## Sn2PbSeTe2 in P3m1
PBE results
V/N: 31.8 A^3/atom

## HfVP2 in Imm2
PBEsol results
V/N: 15.4 A^3/atom

## Ga4InN5 (gallium indium nitride) in #166, +0.5% biaxial strain in the (0001) plane
PBEsol results
conduction-band effective mass: 0.22 mₑ

## CaCl2 (calcium chloride), 2D sheet, +2.4% biaxial strain in its plane
HSE06 results
calculated bandgap: 7.19 eV

## layered α-LiAlO2
HSE06 results
calculated Eg (direct): 8.430 eV

## Li2NiCuO4 (lithium nickel copper oxide) in #119
PBEsol results
V/N: 8.2 A^3/atom

## Bi2Al2As3Br3, 2D sheet
HSE06 results
remark: doubtful
VBM depth below vacuum: 5.63 eV

## Au4NF in P-43m
PW91 results
remark: without LO-TO splitting
highest optical phonon frequency at Γ: 624 cm⁻¹

## BaPbZr2O6 (barium lead zirconium oxide) in #8
r2SCAN results
conduction-band effective mass: 0.64 mₑ

## As, sheet
rev-vdW-DF2 results
VBM depth below vacuum: 5.47 eV

## Sn4S5Se3, 2D sheet, +1% uniaxial strain in its plane, at right angles to a shortest lattice vector, other dimensions held
LDA results
remark: doubtful
electron affinity (EA): 5.40 eV

## PdNb2S6 (palladium niobium sulfide), 2D sheet, +1.2% biaxial strain in its plane
PBEsol results
average DOS within approximately ±0.2 eV of the Fermi level: 0.166 states/eV per atom

## La2Ba2CuO6 (lanthanum barium copper oxide) in #139, on the lattice of Tl2Ba2CuO6
LDA+U results
average DOS within approximately ±0.4 eV of the Fermi level: 0.122 states/eV per atom

## CsLaNb2O7 in P4/mmm, +2% uniaxial strain along [100]
PET-MAD-S 1.6 (machine-learned potential) results
V/N: 15.8 A^3/atom
measured: unstrained CsLaNb2O7 (P4/mmm): volume 15.49 Å³/atom (296 K, diffraction)

## SnGeSiN4 in #8
r2SCAN results
V/N: 10.4 A^3/atom

## YAg3B (yttrium silver boride) in #221
PBEsol results
formation energy per atom: 0.07 eV/atom

## W3MoSe8 in Imm2
PBE+D3(BJ) results
V/N: 19.8 A^3/atom

## CoCu3 intermetallic in #47, +3% biaxial strain in the (001) plane
RPBE results
magnetic moment per atom: 0.38 μ_B/atom

## BiSb3Se6, 2D sheet
AM05 results
VBM depth below vacuum: 5.41 eV

## MgCd4Se3Te2 in R3m
PET-OMat-S (machine-learned potential) results
formation energy per atom: -0.65 eV/atom

## Hg6S4SeTe in #156
MACE-MPA-0 (machine-learned potential) results
V/N: 29.4 A^3/atom

## ScGaAlN3 (scandium gallium aluminum nitride) in #156
PET-OMat-S (machine-learned potential) results
frequency of the lowest Γ-point optical mode (negative values denote imaginary frequencies): 107.4 cm⁻¹

## Co4IrSi10 (cobalt iridium silicide) in #12
MACE-MPA-0 (machine-learned potential) results
G_VRH: 54.05 GPa
E_VRH: 147.3 GPa

## GeSi5 in #51, -1.6% uniaxial strain along [010]
r2SCAN results
harmonic average of the effective mass of holes over crystal directions: 0.204 mₑ
E(ε) − E(0): 2.900 meV atom⁻¹
uniaxial stress (+ tensile, − compressive): -2.811 GPa

## W4Se5Te3 in #6
rev-vdW-DF2 results
harmonic average of the effective mass of holes over crystal directions: 1.184 mₑ

## Zn4SnGeSi2N8 in P1
PBE+D3 results
harmonic average of the effective mass of holes over crystal directions: 0.679 mₑ

## breithauptite (NiSb)
MACE-MPA-0 (machine-learned potential) results
V/N: 17.7 A^3/atom
measured: volume 17.22 Å³/atom (diffraction)

## TiNi in P4/nmm, at 7.5 GPa
PBEsol results
average DOS within approximately ±0.2 eV of the Fermi level: 1.107 states/eV per atom
Fermi velocity averaged over the Fermi surface: 2.396 10⁵ m/s
enthalpy relative to the P-6m2 phase: -212.1 meV atom⁻¹

## Al in #141
r2SCAN results
average DOS within approximately ±0.2 eV of the Fermi level: 0.455 states/eV per atom
Fermi velocity averaged over the Fermi surface: 15.01 10⁵ m/s

## Ba2SnTiO6 (barium tin titanium oxide) in #38, +1.5% uniaxial strain along [001]
PBEsol results
conduction-band effective mass: 0.45 mₑ

## Hf5MoC4 (hafnium molybdenum carbide) in #164, at 8 GPa
PBEsol results
calculated bandgap: 0.00 eV

## Y2GeSiO7 in #8
HSE06@PBE results
calculated bandgap: 6.16 eV